DFT results

crystal & symmetry & lab value & theory & remark & result \\
\hline
tetragonal GaAl4As5 & I-4 & - & PET-OMAD-S+D3(BJ) (machine-learned potential) & - & Voigt–Reuss–Hill shear modulus 36.51 GPa; Hill-averaged Young's modulus 93.60 GPa \\
cubic silver chloride (AgCl) & F-43m & AgCl (Fm-3m): shear modulus 7.1 GPa, Young's modulus 20 GPa; AgCl (cerargyrite, Fm-3m): Poisson's ratio 0.41 & SevenNet-0 (machine-learned potential) & - & Voigt–Reuss–Hill shear modulus 4.53 GPa; Hill-averaged Young's modulus 13.03 GPa; second-order elastic constant C11 37.27 GPa; second-order elastic constant C12 33.70 GPa; second-order elastic constant C44 8.29 GPa; ν_VRH 0.438 \\
trigonal MgBe2As2 & P-3m1 & - & MACE-MPA-0 (machine-learned potential) & - & Voigt–Reuss–Hill shear modulus 38.32 GPa; Hill-averaged Young's modulus 99.32 GPa; second-order elastic constant C11 156.1 GPa; second-order elastic constant C12 54.69 GPa; second-order elastic constant C13 39.40 GPa; second-order elastic constant C33 151.5 GPa \\
rhombohedral Ge5SiN8 & R-3m & - & MACE-MPA-0+D3(BJ) (machine-learned potential) & - & Voigt–Reuss–Hill shear modulus 171.5 GPa; Hill-averaged Young's modulus 407.7 GPa; second-order elastic constant C11 472.9 GPa; second-order elastic constant C12 99.56 GPa; second-order elastic constant C13 76.17 GPa; second-order elastic constant C33 516.5 GPa \\
rutile TiO2 & P42/mnm & shear modulus 111 GPa (rutile), Young's modulus 293 GPa (rutile), C11 267.4 GPa (rutile, single crystal), C12 176 GPa (rutile, single crystal, 293 K), C13 148 GPa (rutile) & r²SCAN & - & Voigt–Reuss–Hill shear modulus 119.6 GPa; Hill-averaged Young's modulus 306.6 GPa; second-order elastic constant C11 290.8 GPa; second-order elastic constant C12 198.2 GPa; second-order elastic constant C13 165.2 GPa \\
Ag6Cl5I & Cmmm & - & PET-OMat-S (machine-learned potential) & - & Voigt–Reuss–Hill shear modulus 8.40 GPa; Hill-averaged Young's modulus 23.57 GPa \\
cubic rubidium cadmium fluoride & - & shear modulus 25.7 GPa (cubic perovskite, 298 K, Hill average of single-crystal elastic constants, ultrasonic pulse), C11 109.6 GPa, C12 37.3 GPa, C44 20.4 GPa & r²SCAN & - & Voigt–Reuss–Hill shear modulus 26.42 GPa; Hill-averaged Young's modulus 69.89 GPa; second-order elastic constant C11 124.8 GPa; second-order elastic constant C12 36.21 GPa; second-order elastic constant C44 18.43 GPa; maximum phonon frequency at Γ (simulation cell) 509.3 cm^-1 \\
orthorhombic VFe7B4 & Cmm2 & - & PET-OMat-S (machine-learned potential) & - & Voigt–Reuss–Hill shear modulus 130.3 GPa; Hill-averaged Young's modulus 321.0 GPa; ν_VRH 0.232; v_L (polycrystal) 7.132 km s⁻¹; S-wave velocity of the polycrystalline material 4.214 km s⁻¹; elastic-constant Debye temperature T_D 664.6 K \\
rock-salt lead telluride & Fm-3m & shear modulus 22 GPa (cubic, polycrystal, 293 K), Young's modulus 54.1 GPa (300 K, from measured sound speeds, ultrasonic pulse-echo), C11 104 GPa (ultrasound velocity), C12 7 GPa (single crystal, 300 K), C44 13.2 GPa (single crystal) & rev-vdW-DF2 & - & Voigt–Reuss–Hill shear modulus 25.35 GPa; Hill-averaged Young's modulus 63.18 GPa; second-order elastic constant C11 116.9 GPa; second-order elastic constant C12 3.76 GPa; second-order elastic constant C44 13.81 GPa \\
tetragonal TiSF2 & P4/mmm & - & GGA-PBEsol & - & Voigt–Reuss–Hill shear modulus 53.52 GPa; Hill-averaged Young's modulus 136.7 GPa; second-order elastic constant C11 245.0 GPa; second-order elastic constant C12 15.54 GPa; second-order elastic constant C13 26.22 GPa; second-order elastic constant C33 300.6 GPa \\
cubic magnesium silicide & - & shear modulus 47.6 GPa (Voigt average from measured stiffnesses), Young's modulus 120 GPa (antifluorite), C11 121 GPa, C12 22 GPa (single crystal, 298 K, adiabatic), C44 46.4 GPa (sound velocities), Poisson's ratio 0.18 & GGA-PBEsol & - & Voigt–Reuss–Hill shear modulus 46.31 GPa; Hill-averaged Young's modulus 109.1 GPa; second-order elastic constant C11 119.2 GPa; second-order elastic constant C12 25.28 GPa; second-order elastic constant C44 45.88 GPa; ν_VRH 0.178 \\
tetragonal LuFe2Pb2 & I4/mmm & - & SevenNet-0 (machine-learned potential) & doubtful: it relaxed to a cell whose proportions differ from the given one's by over 8% & Voigt–Reuss–Hill shear modulus 24.93 GPa; Hill-averaged Young's modulus 66.90 GPa; second-order elastic constant C11 88.89 GPa; second-order elastic constant C12 63.51 GPa; second-order elastic constant C13 50.99 GPa; second-order elastic constant C33 128.5 GPa \\